Calculated properties

When CsRbBr2F2 in I4mm is calculated with PBEsol, the volume per atom is 28 A^3/atom.
When MgVPO2F8 in Cm is calculated with vdW-DF, the volume per atom is 14 A^3/atom.
When PdAg in Fd-3m is calculated with EAM (force field), the volume per atom is 16 A^3/atom.
When LaEuPd6Au4 in Immm is calculated with HSE06, the volume per atom is 20 A^3/atom.
When MgSe2 in C2/m is calculated with HSE06, the volume per atom is 25 A^3/atom.
We ran MACE-MPA-0+D3(BJ) (machine-learned potential) on Ga2TeS in P63mc (+2.4% biaxial strain in the (0001) plane) and found that its volume per atom is 27 A^3/atom.
We ran r2SCAN on Sr3STe2 in P-3m1 and found that its volume per atom is 34 A^3/atom.
When In4AlSb3P2 in Cm (+0.5% biaxial strain in the (001) plane) is calculated with r²SCAN+D4, the volume per atom is 30 A^3/atom.
We ran LDA on Li7TaO6 in R3 (+2.4% biaxial strain in the (0001) plane) and found that its volume per atom is 9 A^3/atom.
We ran TM on stishovite (SiO2) and found that its volume per atom is 8 A^3/atom. As measured, it has a volume of 7.75 Å³/atom (diffraction).
We ran r²SCAN+D3(BJ)+SOC on SrCaCu2Ga2 in P-3m1 and found that its volume per atom is 21 A^3/atom.
When Sn4PbSeTe4 in Cm is calculated with PBEsol, the volume per atom is 31 A^3/atom.
We ran PBEsol+U on Li5CuO4 in C2/m (-0.5% biaxial strain in the (100) plane) and found that its volume per atom is 10 A^3/atom.
When AgCuIn2Te4 in I-4 (at 4 GPa) is calculated with OFR2, the volume per atom is 29 A^3/atom.
When Al6GaP3As4 in R3m is calculated with r2SCAN, the volume per atom is 22 A^3/atom.
When ordered W0.5Mo0.5Pt in Pmmm is calculated with PET-OMat-S (machine-learned potential), the volume per atom is 15 A^3/atom.
We ran PET-OMat-S (machine-learned potential) on HfAgNiCu in Pmmm and found that its volume per atom is 15 A^3/atom.
When MgIn2TiO6 in R3 is calculated with LDA, the volume per atom is 11 A^3/atom.
When Ag5InF8 in C2/m is calculated with PET-MAD-S 1.6 (machine-learned potential), the volume per atom is 16 A^3/atom.
When SrZn2GaSi in I4mm (+1.6% uniaxial strain along [100]) is calculated with r2SCAN, the volume per atom is 20 A^3/atom.
We ran MACE-MPA-0 (machine-learned potential) on RhNi in P4/mmm and found that its volume per atom is 13 A^3/atom.
We ran r2SCAN on LiF2 in P-1 and found that its volume per atom is 11 A^3/atom.
When MgVI3Br in C2/m is calculated with HSE06+D3(BJ), the volume per atom is 30 A^3/atom.
We ran SOGGA on BaSr5SSe3Te2 in Cm and found that its volume per atom is 32 A^3/atom.